Simulation summary

Within PBEsol, a neutral C monovacancy (4-fold site) in ordered Ge0.5Si2Sn0.5C2 (space group Cm) (supercell size: 30 atoms) (remark: doubtful: the cell isn't fully relaxed) is found to have a mean density of states in a window of roughly ±0.4 eV centred on E_F of 0.165 states/eV per atom.
Within PBEsol, neutral Zn on the Te site (site 4 of 4) in ordered ZnSe0.2Te0.8 (space group Cm) (supercell size: 30 atoms) is found to have a calculated max. energy gap near E_F of 0.409 eV and a calculated occupied-unoccupied gap of 0.409 eV.
A 2D sheet of Se10 Sn4 Ti1 (space group C2/m) (1-layer) was studied in r2SCAN (remark: doubtful: it includes the strain energy of another functional's geometry), where its E_form equals -0.6 eV per atom.
The (10-10) surface of PbCdSe2 (space group P63mc) (3.7 Å film) was studied in HSE06@PBE, where its calculated direct band gap equals 2.228 eV.
Within rVV10, a neutral Pb vacancy (next to 5 S) in Pb6S4SeTe (space group Cm) (36-atom cell, from the pure elements) is found to have a defect formation energy of 2.6 eV.
Within HSE06, the (10-10) facet of Co2 Nb1 (space group P63/mmc) (film 8.2 angstroms in thickness) is found to have a net magnetization of 1.2 μB/atom.
Within r2SCAN, SrCa3Zn4O8 (space group Pm) is found to have a volumetric mass density of 4.974 g/cc, an average nearest-neighbor distance of 2.082 Å, a cell length a of 5.673 Å, a lattice parameter b of 3.231 Å, a unit-cell edge length c of 10.88 Å and a cell angle beta (conventional cell) of 90.49 degrees.
A neutral Sr monovacancy in O8 P2 Sr1 V1 (space group C2/m) (48-atom supercell, referenced to the pure elements) was studied in r2SCAN, where its defect formation energy equals 9.2 eV.
Within r2SCAN+D3(BJ)-ATM, the (100) surface of Cs2VF4 (space group I4/mmm) (8.5 Å film) (remark: not the ground state) is found to have a CBM depth below vacuum of 0.5 eV.
The (101) surface of GdZnSn2 (space group P4/nmm) (11.9 Å film) was studied in HSE06, where its calculated bandgap equals 0.0 eV.
ordered GdPd2Si1.5Ge0.5 (space group Amm2) was studied in HSE06, where its E_form equals -1.0 eV per atom.
The (100) surface of TeO2 (space group Fdd2) (9.7 Å film) was studied in HSE06, where its IP equals 7.1 eV.
The (100) surface of Cs2VOF5 (space group I4mm) (12.4 Å film) was studied in PBEsol, where its IP equals 7.6 eV.
Within PET-OMat-S (machine-learned potential), Hg replacing Al in Al2 Ir1 O6 (space group P42/mnm) (1 out of 8) is found to have a substitution energy of 8.9 eV.
The (110) facet of Hf1 Nb1 Pd1 Ti1 (space group P4mm) (film 11.5 angstroms in thickness) was studied in PBEsol, where its mean density of states in a window of roughly ±0.2 eV centred on E_F equals 1.174 states/eV per atom.
The (010) facet of Fe1 Ge1 O1 S1 (space group P212121) (film 3.6 angstroms in thickness) was studied in HISS, where its net magnetization equals 0.5 μB/atom.
Within optB86b-vdW, a thin film exposing the (100) face of Pd8 Sb1 Te2 (thickness ≈ 7 Å, indices referred to the ordered cell, Se substituted for the outermost Te) is found to have an electron work function of 4.8 eV.
Bi replacing Mg (site 2 of 2) in Mg2 S3 Zn1 (space group Cc) (1 out of 12) was studied in PBEsol, where its net μ_spin per cell equals 1 μ_B and its largest local spin magnetic moment μ_spin equals 0.267 μ_B.
Mo1 Ta3 W3 (space group R3m) was studied in PBEsol, where its calculated bandgap equals 0.0 eV.
Neutral Sn on the Cu site (next to 2 Cu, 6 Pd and 4 Sn) in Cu1 Pd2 Sn1 (space group Pmmm) (supercell size: 32 atoms) was studied in HSE06, where its mean density of states in a window of roughly ±0.4 eV centred on E_F equals 0.372 states/eV per atom.
Within LDA, the (010) surface of TiTaW2 (space group Imm2) (4.5 Å film) is found to have a calculated bandgap of 0.0 eV.
Within PBEsol+SOC, IrAsTe (space group Pmn21) is found to have a calculated occupied-unoccupied gap of 0.000 eV.
The (11-20) facet of Ga1 Pt3 Sc4 (space group R-3m) (film 9.3 angstroms in thickness) was studied in HSE06, where its electron work function equals 3.7 eV.
Within r2SCAN+D3(BJ), Ba2 Bi2 Zn1 (space group Ibam) is found to have a volume per atom of 37 Å³ per atom. In the lab, it shows a volume of 36.96 Å³/atom (200 K, diffraction).